Calculated properties

Calculations on γ′-tetracobalt nitride with DFT-HSE06 yield a maximum spin magnetic moment on a single atom of 2.205 μB. In the lab, Co4N (Pm-3m) shows an ordered moment of 1.43 μB (film, for Co, 300 K, XMCD).
With DFT-HSE06, we obtain for TiVCoAl in F-43m (remark: doubtful) a maximum spin magnetic moment on a single atom of 2.690 μB.
With SOGGA, we obtain for an isolated sheet of MnTa2F12 in P-1, triclinic (thickness 1 layer) a maximum spin magnetic moment on a single atom of 4.563 μB.
With DFT-r2SCAN, we obtain for Hf2MoO6 in C2/m (remark: doubtful: the result may have an error that comes from the set-up or the analysis) a maximum spin magnetic moment on a single atom of 1.308 μB.
With DFT-r2SCAN, we obtain for Sr3Cr2O8 in C2 a maximum spin magnetic moment on a single atom of 0.817 μB.
Calculations on Sb substituting for vanadium (next to 1 S and 5 Se) in Mo2V2S5Se3 in Pm, monoclinic (1-in-4 replacement) with HSE06+D3(BJ) yield a maximum spin magnetic moment on a single atom of 1.259 μB.
With HLE17, we obtain for Na3VBr6 in C2 a maximum spin magnetic moment on a single atom of 2.075 μB.
Calculations on LaCrS3 in Pnma, orthorhombic with PBEsol+U yield a maximum spin magnetic moment on a single atom of 3.251 μB.
Calculations on copper(II) tantalate in Imm2, orthorhombic with DFT-r2SCAN yield a maximum spin magnetic moment on a single atom of 0.665 μB.
Calculations on the (010) face of Na2AuCoO4 in Amm2, orthorhombic (d_slab = 5.4 Å) with HISS (remark: not the ground state) yield a maximum spin magnetic moment on a single atom of 1.782 μB.
With DFT-PBEsol, we obtain for neutral interstitial H in Fr2MgH4 in I4/mmm, tetragonal (calculated in a cell of 35 atoms) (remark: doubtful: differences from other cells or methods may come from unequal k-meshes, smearings or other settings) a maximum spin magnetic moment on a single atom of 0.591 μB.
With HISS, we obtain for stannite-type Cu2MnGeSe4 a maximum spin magnetic moment on a single atom of 4.569 μB.
With DFT-r2SCAN, we obtain for the (010) face of manganese tetraboride in Pnnm, orthorhombic (d_slab = 10.7 Å) a maximum spin magnetic moment on a single atom of 1.856 μB.
With DFT-PBEsol, we obtain for Cr substituting for Si in Mg2SiO4 in Cmc21 (1 in 6) (remark: doubtful: two programs disagree under PBEsol) a maximum spin magnetic moment on a single atom of 1.688 μB.
Calculations on P substituting for Se (next to 2 Hf and 1 V) in Hf2ZrV2Se10 in C2/m (5% P) with r2SCAN+D3(BJ) yield a maximum spin magnetic moment on a single atom of 1.482 μB.
Calculations on the (111) face of Rb2ReI6 in Fm-3m, cubic (d_slab = 6.5 Å) with TASK (remark: not the ground state) yield a maximum spin magnetic moment on a single atom of 2.858 μB.